DFT-HSE06 run on (110) elpasolite-type Cs2NaAlF6 surface, 12.1 Å film finished: calculated lowest direct bandgap = 7.076 eV
PBEsol+D3 run on (11-20) rhombohedral ordered Rb2S0.5Se0.5 surface (space group R-3m, #166), 8.3 Å film finished: calculated lowest direct bandgap = 1.189 eV
vdW-DF run on monoclinic ordered Ge0.8Si0.2 (space group C2/m, #12) finished: calculated lowest direct bandgap = 0.649 eV; vs experiment: Ge0.8Si0.2 (hexagonal (lonsdaleite, 2H) random alloy, P63/mmc): band gap 0.57 eV (nanostructure, 4 K, photoluminescence)
DFT-PBEsol run on MgBe2P2 (space group P-3m1), (10-11) surface, 14.0 Å film finished: calculated lowest direct bandgap = 1.596 eV
DFT-HSE06 run on (010) monoclinic BaAsF surface (space group C2/m, #12), 4.5 Å film (remark: doubtful) finished: calculated lowest direct bandgap = 0.312 eV
DFT-HSE06 run on (010) orthorhombic CaMg2S3 surface (space group Immm, #71), 13.5 Å film finished: calculated lowest direct bandgap = 4.152 eV
DFT-HSE06 run on monoclinic RbBS3 (space group P21/c, #14) finished: calculated lowest direct bandgap = 3.575 eV
HSE06+D3 run on monoclinic WMoSSe3 (space group P21/m, #11), atomically thin sheet, 4 layers finished: calculated lowest direct bandgap = 1.940 eV